Calculated properties

| crystal | symmetry | case | expt. | method | result |
|---|---|---|---|---|---|
| D019 WIr3 | - | - | a = 5.496, c = 4.39 Å (diffraction) | DFT (PBEsol) | lattice parameter a 5.493 Å; c lattice constant 4.387 Å |
| KNa2Cu3P2 | R-3m, #166 | Ag at the Cu position, 1 in 12 | - | r2SCAN meta-GGA | lattice parameter a 5.294 Å; mean dopant-site bond length (CN = 2) 2.430 Å; relative variation of the volume per atom 1.510 % |